Computed values

Formula  Symmetry  Case  Functional  Remark  Result  experimental value
B32 InNa  -  -  r2SCAN+SOC  without LO-TO splitting  top zone-centre optical mode 175 cm^-1  -
Al2GaSb3  P3m1  -  GLLB-SC  -  theoretical direct band gap 0.801 eV  -
SnCs2I6  Fm-3m  +0.75% (001) biaxial strain  PET-MAD-S 1.6 (machine-learned potential)  without LO-TO splitting  top zone-centre optical mode 160 cm^-1  -
Sn5ZnO6  Pmm2  +2% uniaxial strain along [010], other dimensions held  r2SCAN+D3(BJ)  -  directionally averaged hole effective mass (harmonic mean) 0.920 m₀; energy relative to the unstrained structure 1.815 meV per atom; uniaxial stress (+ tensile, − compressive) 1.953 GPa  -
SnHfZn2O6  R3  [0001], [11-20] shear strain component = +3%  r2SCAN  -  electron band mass 0.30 m₀  -
Ti3C2  R3m  -  PET-OMAD-S (machine-learned potential)  -  atomic volume 12 Å³/atom  -
ordered Ba0.5Sr0.5HfO3  Fm-3m  -  LDA  -  G_VRH 113.1 GPa; E_VRH 282.6 GPa; elastic modulus C11 390.9 GPa; elastic modulus C12 86.00 GPa; elastic modulus C44 92.51 GPa  -
HgCl  Fm-3m  -  r2SCAN+D3(BJ)  -  ⟨dNN⟩ 2.951 Å; cell parameter a 5.902 Å; minimum pair distance r_min around Hg sites 2.951 Å  -
ordered Cd0.25Zn0.75Se0.75Te0.25  Cm  uniaxial strain ε = -1.2% along [010]  Stillinger-Weber (force field)  -  energy relative to the unstrained structure 1.054 meV per atom; uniaxial stress (+ tensile, − compressive) -1.117 GPa  -
Ca2TiCrO6  P4/mmm  -  PW91  -  net magnetization 0.2 μ_B/atom  -
In3Ga2AlN6  Cm  +1% uniaxial strain along [001], other dimensions held  PBE  -  ⟨dNN⟩ 2.022 Å; shortest N–X distance (X in the first shell) 1.916 Å; d_max from N to its first coordination shell 2.252 Å  -
WAl6O12  R-3  -  LDA  doubtful: it includes the strain energy of another functional's geometry  formation enthalpy -3.1 eV per atom  -
ordered Sn0.2Si0.8C  Cm  -  PBE  -  atomic volume 12 Å³/atom  -
PbZnNb4C2  P-6m2  -  PBE  -  ρ_calc 8.873 g/cm3; ⟨dNN⟩ 2.385 Å; cell parameter a 3.214 Å; lattice parameter c 13.97 Å; mean distance between the niobium site and the 3 closest atoms 2.189 Å  -
Ni6AuHg  P-6m2  -  PET-OMat-S (machine-learned potential)  -  incompressibility 168 GPa  -
HfWN2  P-6m2  -  PBE  -  density of states within about 0.2 eV of the Fermi energy 0.234 states/eV per atom; Fermi velocity averaged over the Fermi surface 2.825 10⁵ m/s; G_VRH 154.2 GPa; E_VRH 392.2 GPa; elastic modulus C11 542.3 GPa; elastic modulus C12 194.9 GPa  -
Cr2Ti4Ge5  Ibam  -  PBE  -  formation enthalpy -0.5 eV per atom  -
ordered AlAs0.875Sb0.125  Pm  +1% (001) biaxial strain  PBEsol  doubtful  static dielectric constant κ 12  -
Y2ScGaO6  R3  -  MACE-MPA-0 (machine-learned potential)  -  atomic volume 13 Å³/atom  -
LaCa2CP  P4mm  under an applied pressure of 4 GPa  PBEsol  -  atomic volume 22 Å³/atom  -
1T-PtSe2  -  under an applied pressure of 1.5 GPa  PBE+D3(BJ)  without LO-TO splitting  top zone-centre optical mode 218 cm^-1  -
Mo3HfN4  P-3m1  -  LDA+SOC  -  density of states within about 0.2 eV of the Fermi energy 0.376 states/eV per atom  -
TiSrO3  R3m  +2.25% biaxial strain parallel to (11-20), zero out-of-plane strain  PBE  doubtful: the cells may differ in a second way, such as a distortion that only some of them made, so their differences needn't come from the stated change; without LO-TO splitting  top zone-centre optical mode 549 cm^-1  unstrained TiSrO3 (cubic perovskite, Pm-3m): highest zone-centre phonon 544 cm⁻¹ (single crystal, 300 K, infrared ellipsometry)
FeSe  P4/nmm  -  LDA  doubtful  density of states within about 0.2 eV of the Fermi energy 0.697 states/eV per atom; Fermi velocity averaged over the Fermi surface 2.683 10⁵ m/s  -
InI3  -  two-dimensional structure  PBEsol  -  electron band mass 1.08 m₀  -
CsCl-type TlI  Pm-3m  -  LDA  -  electron band mass 0.26 m₀  -
C15 Mn2Zr  -  -  LDA (VWN)  -  density of states within about 0.2 eV of the Fermi energy 1.251 states/eV per atom; DOS spin polarization near EF 31.77 %; maximum local spin moment 0.691 μ_B  -
hexagonal ZnSe  -  +1.2% (10-10) biaxial strain  PET-OMAD-S (machine-learned potential)  -  lowest optical phonon frequency at Γ (imaginary shown as negative) 53.44 cm^-1  -
MnTa4S8  P63/mmc  [1-100], [11-20] shear strain component = +3%  MACE-MPA-0 (machine-learned potential)  not the ground state  energy relative to the unstrained structure 2.914 meV per atom; shear stress 1.704 GPa  -
ordered Sn0.75Si0.25O2  Cmmm  Pmmm-ordered, unlike-pair fraction 50%  LDA  doubtful: it includes the strain energy of another functional's geometry  formation enthalpy -2.2 eV per atom  -
β-CuCl  -  +1% (0001) biaxial strain  revPBE  without LO-TO splitting  top zone-centre optical mode 223 cm^-1  unstrained CuCl (F-43m): highest zone-centre phonon 166 cm⁻¹ (4.2 K, inelastic neutron scattering)
SnSSe  -  two-dimensional structure  r2SCAN  -  theoretical direct band gap 1.738 eV  -